Simulation summary

Be3HgS2Se2 (No. 25), +0.8% biaxial strain in the (001) plane | LAK | mean atomic volume 19.0 Å³ per atom
AlB2-type magnesium diboride | CHGNet 0.3.0 (machine-learned potential) | mean atomic volume 9.6 Å³ per atom; vs expt.: volume 9.68 Å³/atom (diffraction)
cesium sodium indium oxide (CsNaIn2O2) (No. 8) | DFT (PBEsol) | mean atomic volume 24.3 Å³ per atom
Sc2MgSi2 (P4/mbm) | DFT (PBEsol) | mean atomic volume 18.2 Å³ per atom